Calculated properties

Q: What does DFT-r2SCAN give for a (100) slab of PdSrP (space group P21/c, no. 14)?
A: The surface energy per unit area is 0.72 J/m^2.

Q: What does DFT-PBE give for Re4ZrLa (space group P-3m1, no. 164)?
A: The ΔHf is -0.09 eV atom⁻¹.

Q: What does DFT-PBE give for a (111) slab of Pt2Rb (space group Fd-3m, no. 227)?
A: The vacuum work function is 2.33 eV.

Q: What does band alignment in G0W0 (on r²SCAN's bands) give for a (110) slab of α-PbO2-type tin dioxide?
A: The E_vac − E_VBM at the G0W0 level is 9.29 eV and the electron affinity χ of the lowest-energy surface from G_0W_0 is 5.61 eV.
As measured, SnO2 (P42/mnm) has an electron affinity of 4.8 eV. As measured, SnO2 (rutile, P42/mnm) has an ionisation energy of 8.5 eV.

Task: estimate the r²SCAN+rVV10 result for potassium cadmium trichloride (space group Pnma, no. 62).
Answer: ΔHf -1.82 eV atom⁻¹
Experimentally, KCdCl3 (Pnma) has a formation enthalpy of -844.7 kJ/mol (298 K, quoted from Glushko's handbook).

Task: estimate the DFT-r2SCAN result for Pd2Ca5Si (space group I4/mcm, no. 140).
Answer: total magnetic moment per atom 0.07 Bohr magnetons per atom

Task: estimate the DFT-PBE result for marcasite-type ruthenium diantimonide.
Answer: ΔHf -0.23 eV atom⁻¹
When it is measured, the formation enthalpy is -50.4 kJ/mol, or -0.174 eV per atom (give or take 0.016, by direct synthesis calorimetry).

Task: estimate the VASP (PBE+U) result for GaN:As.
Answer: energy of the defect level above the VB edge 0.2697 eV, nonradiative hole capture barrier 0.00325 eV and log₁₀ of the hole capture rate constant -6.29 cm³/s

Q: What does VASP (HSE06 single points, Freysoldt) give for threefold O beside Sn and La in polar HfO2 at Δμ(O) = −2 eV?
A: The adiabatic detrapping energy of the first captured electron is 0.842 eV, the optical ionisation energy of the first captured electron is 2.11 eV and the E_bind is -0.00182 eV.

Task: estimate the r²SCAN+rVV10 result for HgLi2O2 (space group I4/mmm, no. 139).
Answer: total magnetic moment per atom 0.00 Bohr magnetons per atom

Q: What does DFT-r2SCAN give for ScSF (space group P4/nmm)?
A: The total magnetic moment per atom is 0.00 Bohr magnetons per atom.

Q: What does our DFT code (PBEsol) give for Si: silicon with 1 N and 2 Si added, structure ef841d?
A: The energy relative to the initial configuration is 0.57 eV.

Q: What does r²SCAN+rVV10 give for the (100) surface of Ba3PN (space group Pnma) (remark: perhaps lowered by a distortion)?
A: The surface energy per unit area is 0.66 J/m^2.

Task: estimate the DFT-r2SCAN result for Sc2Zr3IrPt2 (space group Cmcm).
Answer: total magnetic moment per atom 0.00 Bohr magnetons per atom

Q: What does DFT-r2SCAN give for CeIr2Si2 (space group I4/mmm)?
A: The mass density is 11.36 g/cm^3, the decomposition energy ΔEd (compound minus competing phases) is -62 meV atom⁻¹, the cohesive energy per atom is 6.64 eV atom⁻¹ and the D(EF) is 0.57 per eV per atom.

Q: What does r²SCAN+rVV10 give for a (100) slab of Pb5O4I2 (space group C2/m, no. 12)?
A: The surface energy per unit area is 0.30 J/m^2.

Q: What does r²SCAN+rVV10 give for WSi2O7 (space group P2, no. 3)?
A: The volume is 15.0 Å^3/atom.

Q: What does RPBE give for a (11-1) slab of AlRu2Y2 (space group C2/c, no. 15)?
A: The RPBE adsorption energy of H is -0.62 eV.

Q: What does HSE (25% exact exchange in Si, 33% in Ge) defect energies with mass action give for 10^20 cm⁻³ Ga-doped Si after growth at 1200 °C in 10^−2.5 bar of hydrogen followed by an anneal at 400 °C?
A: The log₁₀(p/cm⁻³) is 20.00, the log10 of the solubility limit in cm⁻³ is 20.06 and the μ − μ_sat is -0.0361 eV.

Q: What does r²SCAN+rVV10 give for ScGeTe (space group I4/mmm, no. 139)?
A: The total magnetic moment per atom is 0.00 Bohr magnetons per atom.

Q: What does our DFT code (r²SCAN) give for the 4H polytype of SiC containing 10^20.25 Al dopant atoms/cm³ after 2000 °C growth in a 10^−1 bar hydrogen ambient with anion share 1 followed by annealing at 1200 °C (remark: hydrogen from H2 or its compound with the anion, whichever gives it the lower chemical potential)?
A: The log₁₀(p/cm⁻³) is 19.90, the acceptor ionization energy EA is 0.160 eV, the base-10 logarithm of the compensating charge per cubic centimeter is 15.86 and the μ − μ_sat is -0.226 eV.

Q: What does r²SCAN+rVV10 give for Cd4P2Cl3 (space group Pa-3, no. 205)?
A: The ΔHf is -0.80 eV atom⁻¹.

Task: estimate the DFT-r2SCAN result for strontium amide (space group I41/amd, no. 141).
Answer: total magnetic moment per atom 0.00 Bohr magnetons per atom

Q: What does DFT-r2SCAN give for Sn3Hf5Mg2B6 (space group R3m, no. 160)?
A: The mass density is 9.04 g/cm^3, the decomposition energy ΔEd (compound minus competing phases) is 86 meV atom⁻¹, the cohesive energy per atom is 5.80 eV atom⁻¹ and the D(EF) is 0.20 per eV per atom.

Q: What does PET-MAD give for the (10-11) surface of Mg2Cu3Zn (space group R-3m)?
A: The MLIP transition-state energy for NH3 dissociation on MLIP-relaxed structures is 0.26 eV, the E_ads(NH3, molecular) (MLIP energies and geometries) is -0.87 eV and the dissociative adsorption energy of NH3 with fragments on neighboring sites, relaxed and evaluated with a machine-learned potential is -1.16 eV.

Q: What does DFT-PBE give for a (111) slab of RhSi2 (space group Fm-3m, no. 225)?
A: The surface energy per unit area is 1.01 J/m^2.

Q: What does DFT-r2SCAN give for a (001) slab of ThAcB2C2 (space group C2/m, no. 12)?
A: The surface energy per unit area is 1.20 J/m^2.

Q: What does DFT-HSE06 give for calcium cyanamide (space group R-3m, no. 166)?
A: The computed direct band gap is 5.67 eV.

Task: estimate the DFT-r2SCAN result for MgDySi (space group Pnma, no. 62) (remark: 4f moments left out; the magnetic order is undecided).
Answer: maximum on-site magnetic moment 0.11 Bohr magnetons, volume magnetization μ0M 0.06 T, magnitude of the spin polarisation P at the Fermi energy 22 % and lowest energy among non-FM spin configurations, referenced to FM 3 meV per magnetic atom

Q: What does DFT-HSE06 give for GaTl3S3 (space group Cmc21, no. 36)?
A: The computed electronic band gap is 1.82 eV.

Task: estimate the DFT-r2SCAN result for SrAl2 (space group P4/nmm).
Answer: decomposition energy ΔEd (compound minus competing phases) 17 meV atom⁻¹ and D(EF) 0.19 per eV per atom

Q: What does DFT-HSE06 give for alpha-zirconium nitride iodide (space group Pmmn, no. 59)?
A: The computed direct band gap is 2.15 eV.